Calculated properties

With MACE-MPA-0 (machine-learned potential), we obtain for Ba$_4$Co (#43) a bulk modulus of 12 GPa. With PET-OMat-S (machine-learned potential), we obtain for HfNi2Si2 (I4/mmm) (+1.5% uniaxial strain along [100]) a volume of 14 Å³ per atom. With DFT (r2SCAN), we obtain for CrS (P63/mmc) (remark: not the ground state) a mean Fermi velocity of 2.844 10⁵ m/s, a spin polarisation near the Fermi level of 77.37 % and a largest spin moment on one atom of 3.519 μB. Measurements on CrS (C2/c) find an ordered moment of 3.4 μB (for Cr, 77 K). Calculations on Ga$_3$AlN$_3$P (#44) (ordering with Cm symmetry, 42% of pairs unlike) with MACE-MPA-0+D3(BJ) (machine-learned potential) yield a formation energy of -0.5 eV per atom. Calculations on dialuminium titanium pentaoxide (#58) (biaxially strained by +3% in the (010) plane) with DFT-PBEsol yield a mean in-plane stress, positive in tension of 7.501 GPa. With evGW0@r²SCAN, we obtain for HfSi6C7 (Imm2) a theoretical smallest direct gap of 1.575 eV. Calculations on C$_{18}$H$_4$Cl$_4$As$_4$S$_4$ (#2) (at 0.5 GPa) with r²SCAN+D3(BJ) yield a lowest optical phonon at the zone centre (negative if imaginary) of 34.43 cm⁻¹. Calculations on rock-salt LiCl (Fm-3m) with DFT (LDA) (remark: without LO-TO splitting) yield a highest zone-center phonon of 229 cm⁻¹. Experimentally, LiCl (Fm-3m) has a highest zone-centre phonon of 201 cm⁻¹ (film, far-infrared transmission). With DFT-PBEsol, we obtain for Cs$_2$RbSbF$_6$ (#87) a volume of 22 Å³ per atom. Calculations on Na$_2$SiSTe$_2$ (#107) with PET-OMat-S (machine-learned potential) yield a formation energy of -0.5 eV per atom. Calculations on Ta$_2$Nb$_2$SiC$_2$ (#160) (biaxially strained by -1.2% in the (0001) plane) with DFT-PBEsol yield a density of states within about 0.2 eV of the Fermi level of 0.640 states/eV per atom and a mean in-plane stress, positive in tension of -4.216 GPa. With SG4, we obtain for Nb$_2$W$_3$TiC$_6$ (#99) a volume of 10 Å³ per atom. With r²SCAN+D3(BJ), we obtain for LaAlS$_3$ (#221) a volume of 20 Å³ per atom. With DFT (r2SCAN), we obtain for Cd6SSeTe4 (P3m1) an electron effective mass of 0.10 electron masses. Calculations on Mo$_2$NbSe$_2$Te$_4$ (#156) with rev-vdW-DF2 yield a volume of 25 Å³ per atom. With DFT-PBEsol, we obtain for Ag$_3$Pd$_2$Sn (#5) (at 7.5 GPa) a theoretical band gap of 0.0 eV. With BEEF-vdW, we obtain for KHBr$_2$ (#166) a hole mass (harmonic mean over directions) of 1.587 m_e, an elastic constant C11 of 10.70 GPa, an elastic constant C12 of 7.19 GPa, an elastic constant C13 of 9.54 GPa and an elastic constant C33 of 23.97 GPa. Calculations on Au$_4$Ag$_3$In$_3$Sn$_2$ (#160) with hybrid DFT (HSE06) (remark: doubtful: it includes the strain energy of another functional's geometry) yield a formation energy of -0.1 eV per atom. Calculations on TaCu5 (P-62m) with TPSS yield a density of states within about 0.2 eV of the Fermi level of 0.435 states/eV per atom. With DFT-PBEsol, we obtain for Ta$_4$VCr$_5$ (#123) a formation energy of 0.0 eV per atom. With r²SCAN+rVV10, we obtain for Fe$_5$WSi$_4$ (#123) a formation energy of -0.2 eV per atom. With DFT (r2SCAN), we obtain for YV$_4$Cu$_3$O$_{12}$ (#204) a magnetic moment of 0.1 μB per atom. With DFT-PBEsol, we obtain for TiPt2Al (P4/mmm) a volume of 15 Å³ per atom. With LAK, we obtain for NiCuAl2 (P4/mmm) (+2% biaxial strain in the (001) plane) a density of states within about 0.2 eV of the Fermi level of 0.233 states/eV per atom and a mean Fermi velocity of 9.322 10⁵ m/s. With SevenNet-l3i5 (machine-learned potential), we obtain for Mn4GaAl (Cmmm) (remark: doubtful: it relaxed to a cell whose proportions differ from the given one's by over 8%) a volume of 12 Å³ per atom. Calculations on Cu$_2$Ge (#129) with DFT (r2SCAN) yield a volume of 14 Å³ per atom. Calculations on ordered Ba$_{0.5}$Sr$_{0.5}$Nb$_2$O$_6$ (#10) with DFT (r2SCAN) yield a volume of 14 Å³ per atom. Calculations on ordered Ba$_{1.5}$Ca$_{0.5}$RhO$_4$ (#164) with hybrid DFT (HSE06) yield a magnetic moment of 0.1 μB per atom. Calculations on In8As3Sb5 (C222) (-2.4% uniaxial strain along [100]) with DFT-PBEsol yield a density of states within about 0.4 eV of the Fermi level of 0.431 states/eV per atom and a uniaxial stress, positive in tension of -1.357 GPa. With CHGNet 0.3.0 (machine-learned potential), we obtain for Mn$_2$CoSi$_3$ (#65) (uniaxial strain ∥ [100]: +3%) an energy relative to the unstrained cell of 2.207 meV/atom and a uniaxial stress, positive in tension of 1.877 GPa. With LAK, we obtain for MnNi2Al3 (P4/mmm) (remark: doubtful: it includes the strain energy of another functional's geometry) a formation energy of -0.5 eV per atom. With SOGGA11, we obtain for C$_4$H$_5$N$_3$Te (#2) (remark: doubtful) an electron effective mass of 2.21 electron masses.